First-principles data

Q: What does HSE03 give for Mg3SSeTe (P3m1, no. 156) (at 1 GPa)?
A: The theoretical lowest direct band-gap energy E_dir is 2.095 eV.

Task: estimate the GFN1-xTB (tight binding) result for InB5P6 (Amm2).
Answer: density of electronic states g(E) within roughly 0.4 eV on either side of the Fermi level 0.122 states/eV per atom

Q: What does DFT (PBEsol) give for LaYAl2O6 (I-42m) (at 1.5 GPa)?
A: The cell volume per atom is 10.3 A^3/atom.

Task: estimate the PBE0@PBE result for AlGaIn2N4 (P3m1, no. 156) (+2.4% uniaxial strain along [0001], other dimensions held).
Answer: theoretical lowest direct band-gap energy E_dir 1.886 eV

Q: What does r2SCAN+rVV10 give for GeMgO3 (R3m, no. 160)?
A: The theoretical band gap is 0.00 eV.
Experimentally, GeMgO3 (Pbca) has an optical gap of 5.68 eV (polycrystal, 295 K, diffuse reflectance).

Task: estimate the HSE06@PBE result for pyrargyrite Ag3S3Sb (R3c, no. 161) (+2.4% biaxial strain in the (0001) plane).
Answer: theoretical lowest direct band-gap energy E_dir 1.784 eV

Q: What does PET-OMAD-S (machine-learned potential) give for Al2GaN3 (I-4m2, no. 119)?
A: The C44 is 154.8 GPa.

Task: estimate the DFT (PBEsol) result for an atomically thin sheet of GaIn3SSe3 (+0.75% biaxial strain in its plane).
Answer: strain-induced change in total energy 0.869 meV atom⁻¹ and avg. in-plane σ2D (tension > 0) 0.557 N/m

Task: estimate the r2SCAN+rVV10 result for IrPtSi2 (Pmn21).
Answer: density of electronic states g(E) within roughly 0.2 eV on either side of the Fermi level 0.122 states/eV per atom

Q: What does DFT (PBE) give for O6Pb2SnTi (R3m, no. 160) (+1.6% uniaxial strain along [0001])?
A: The lattice parameter a is 5.720 Å, the lattice parameter c is 14.42 Å, the crystal density is 8.255 g/cc, the average nearest-neighbor distance is 2.080 Å, the shortest Sn–neighbor distance in the first coordination shell is 2.035 Å and the largest Sn–ligand distance in the first coordination shell is 2.155 Å.

Q: What does HSE06 hybrid DFT give for Ge3SSeTe (P3m1, no. 156) (remark: doubtful: the step to a band edge, which was taken from another method's bands, may not hold here)?
A: The theoretical band gap is 0.63 eV.

Q: What does DFT (PBEsol) give for Al6As2P3Sb (C2, no. 5) (+3.6% shear strain between [010] and [001])?
A: The hole conductivity effective mass (directional harmonic mean) is 0.275 m0, the strain-induced change in total energy is 4.746 meV atom⁻¹ and the σ_shear is 1.868 GPa.